First-principles data

With CHGNet 0.3.0 (machine-learned potential), we obtain for Ba2MgMnO6 (Fm-3m) a B$_0$ of 104 GPa.

Calculations on cinnabar-type mercury selenide (under +3.6% shear between [11$\bar{2}$0] and [1$\bar{1}$00]) with G0W0+BSE yield a median ħω of optical transitions of 3.985 eV.

With rVV10, we obtain for C$_{10}$H$_4$Cl$_2$N$_2$S (P$\bar{1}$) (at 6 GPa) (remark: doubtful) an average electron effective mass of 1.21 m_e.

With r2SCAN meta-GGA, we obtain for Pb$_2$MgGeS$_4$ (Pmm2) (remark: doubtful) a directionally averaged hole effective mass (harmonic mean) of 0.139 m_e.

Calculations on Ir$_2$AgCuAl$_6$ (P3m1) (with the lattice vectors of Ni$_2$AgCuAl$_6$) with r2SCAN meta-GGA yield a D(E) averaged from about 0.2 eV below to about 0.2 eV above E$_F$ of 0.238 states/eV per atom.

With r2SCAN+rVV10, we obtain for Nb$_3$VTe$_8$ (P$\bar{6}$m2) a D(E) averaged from about 0.4 eV below to about 0.4 eV above E$_F$ of 0.460 states/eV per atom, a spin polarization near the Fermi level of -6.82 % and a maximum atom-resolved spin moment of 1.487 Bohr magnetons.

With DFT (PBEsol), we obtain for CsTiSe$_2$ (C2/c) (-3% (100) biaxial strain) a volume per atom of 33.0 Å³ per atom.

With DFT (PBEsol), we obtain for LiAgAl$_2$Se$_4$ (I$\bar{4}$) an average electron effective mass of 0.18 m_e.

Calculations on dibarium trisilicate (P2$_1$) (-0.75% (001) biaxial strain) with r2SCAN meta-GGA yield a maximum first-shell bond length around oxygen of 1.669 Å and an out-of-plane strain normal to (001) of 0.574 %.

With r2SCAN meta-GGA, we obtain for SbAlBP$_3$ (Imm2) a theoretical band-gap energy of 0.00 eV.

Calculations on In$_3$NAsSb (Cm) (Cm ordering, 33% unlike pairs) with DFT (PBEsol) yield a lattice parameter along the a axis of 7.054 Å, a lattice parameter b of 4.100 Å, a cell length c of 10.53 Å, a calculated density of 6.053 g/cm3 and a mean NN distance of 2.435 Å.

With EAM (force field), we obtain for FeAu5 (Cmmm) (remark: not the ground state) a volume per atom of 16.0 Å³ per atom.

Calculations on cesium manganese bromide (P6$_3$/mmc) with BEEF-vdW (remark: not the ground state; doubtful) yield a directionally averaged hole effective mass (harmonic mean) of 1.473 m_e.

Calculations on β-gallium(III) selenide ([010] axis strained uniaxially by +1%) with HSE06 hybrid DFT yield a maximum first-shell bond length around gallium of 2.473 Å and an average transverse strain of -0.189 %.

With BEEF-vdW, we obtain for Mg$_2$NiSe$_4$ (Imma) a volume per atom of 22.9 Å³ per atom.

Calculations on ScCuV$_2$O$_7$ (C2) with PBEsol+U yield a directionally averaged hole effective mass (harmonic mean) of 5.284 m_e.

With WC, we obtain for CdHgZn$_2$S$_4$ (Pm) (with the lattice vectors of CdHgZn$_2$Se$_4$) a theoretical minimum direct band gap of 0.534 eV.

Calculations on face-centered cubic rhodium (-2% (110) biaxial strain) with AM05 yield a theoretical band-gap energy of 0.00 eV. Experimentally, unstrained Rh (Fm-3m) has a band gap of 0 eV (a metal, no gap).

With B1WC, we obtain for CaAg2GeS3Se (P21) a theoretical band-gap energy of 2.30 eV.

With r2SCAN+D3(BJ), we obtain for C6H16Cu2N2O12 (P-1) (at 1 GPa) a lattice parameter b of 7.171 Å, a calculated density of 2.248 g/cm3, a mean NN distance of 1.137 Å, a shortest O–X distance (X in the first shell) of 0.975 Å and a maximum first-shell bond length around oxygen of 1.281 Å.

Calculations on Sr$_3$CuTiO$_6$ (C2/c) with PET-OMat-S (machine-learned potential) yield a B$_0$ of 95 GPa.

Calculations on cubic calcium fluoride (-3% (110) biaxial strain) with DFT (PBEsol) yield an average electron effective mass of 0.55 m_e.

With HSE06 hybrid DFT, we obtain for Mn$_3$PtN (P$\bar{4}$m2) a total magnetic moment per atom of 0.00 μB per atom.

Calculations on Fe$_2$In$_3$ (P$\bar{3}$m1) (-1% (0001) biaxial strain) with WC yield a total magnetic moment per atom of 0.88 μB per atom.